Crystal  Symmetry  System  Functional  Result  measured
Na₂CoH₅  P4/mmm, No. 123  -  r²SCAN  formation enthalpy -0.23 eV per atom  -
Ra₂ZrSe₄  Pnma, No. 62  -  derived from perturbation theory for the dielectric response (r2SCAN)  maximum refractive index n over all polarization directions 2.35; max. principal BEC of Zr 3.00 e  -
Cs2TlSbI6  I4/m  -  r2SCAN+rVV10  formation enthalpy -1.02 eV per atom  -
natrolite (Na₂Al₂Si₃O₁₀·2H₂O)  -  -  r²SCAN  density 2.26 g/cm³; ΔE vs. competing phases -10 meV/atom; E_coh 5.40 eV per atom  density = 2.25 g/cm³ (natrolite, single crystal, 298 K)
Ru₂Ir₇C  P6̄m2, No. 187  -  time-dependent LDA  energy loss at the strongest EEL peak by time-dependent density functional theory 33.0 eV  -
Li₇Zn₅Ge₃  P4̄3m, No. 215  -  r²SCAN  median-to-maximum ratio of the plasma frequencies along the three principal axes 1; red-green coordinate a* minus yellow-blue coordinate b* 43  -
Ca₄Mg₃H₁₄  P6̄2m, No. 189  -  r2SCAN+rVV10  magnetic moment 0.00 μB per atom  -
CaAuAs  P6₃/mmc, No. 194  temperature: 300, doping: 20  r²SCAN  electron m*_cond at n = 10²⁰ cm⁻³ and 300 K 0.14 m_e; n-type Fermi surface complexity factor Nv*K* at 10²⁰ cm⁻³ and 300 K 5.5; conductivity effective mass at a hole concentration of 10²⁰ cm⁻³ and 300 K 0.12 m_e; Nv*K* for holes (p = 10²⁰ cm⁻³, T = 300 K) 4.4; two-signed Seebeck coefficient at 300 K 0 uV/K  -
RhTe2  Pa-3  -  r²SCAN  width of the photon-energy range with indefinite permittivity 0.00 eV; CIELAB chroma C*ab 1; CIE 1976 lightness (L*) 75; a* (CIE 1976 L*a*b*) 0.00; b* component in CIE L*a*b* color space -1; lowest principal plasma energy 4.01 eV  -
C14 Laves phase MgZn₂  -  -  r²SCAN  formation enthalpy -0.17 eV per atom  formation enthalpy = -32.7 kJ/mol, or -0.113 eV/atom (298 K, tin solution calorimetry)
Ca2GaAlSi2  P3m1  -  r2SCAN+rVV10  cell volume per atom 21.7 Å³ per atom  -
PbTaS₂  P6₃/mmc, No. 194  -  r²SCAN  cell volume per atom 22.0 Å³ per atom  -
Ba3BiN  Pm-3m  -  HSE06  computed E_gap 0.51 eV  -
K2TeSe2  Cmc21  -  at 0 K, r2SCAN  largest linear electro-optic coefficient at constant strain 60.04 pm/V; constant-strain EO figure of merit n³r in the most favorable direction 1519.5 pm/V; maximum clamped EO figure of merit n³r/εr (εr in the field direction) 106.93 pm/V  -
MgGa₂SiN₄  I4̄2m, No. 121  -  r²SCAN  electron effective mass 0.29 m_e  -
Zn(H₂PO₂)₂  Pmma, No. 51  -  r²SCAN  cell volume per atom 11.6 Å³ per atom  -
Ta₂Ni₃Se₈  Pbam, No. 55  -  r²SCAN  density 6.92 g/cm³; ΔE vs. competing phases -34 meV/atom; E_coh 4.54 eV per atom  -
Sr₂BeSi₃  P3m1, No. 156  -  r²SCAN  magnetic moment 0.00 μB per atom  -
NaAuPb  Imm2, No. 44  -  r²SCAN  cell volume per atom 25.6 Å³ per atom  -
V₆ON  R3̄, No. 148  spin polarization neglected  r²SCAN  density 6.18 g/cm³; E_coh 5.36 eV per atom; total DOS at the Fermi energy 0.756 per eV per atom  -
Ba₃PtTe₂  Immm, No. 71  -  r2SCAN+rVV10  density 6.06 g/cm³; ΔE vs. competing phases 102 meV/atom; E_coh 4.56 eV per atom  -
LiMgSiPN₄  I4̄, No. 82  -  r2SCAN+rVV10  magnetic moment 0.00 μB per atom  -
Na₂PdF₆  P321, No. 150  -  r²SCAN  computed minimum vertical gap between the valence and conduction bands 2.81 eV  -
LaRh  Pm-3m  -  r2SCAN+rVV10  magnetic moment 0.00 μB per atom  -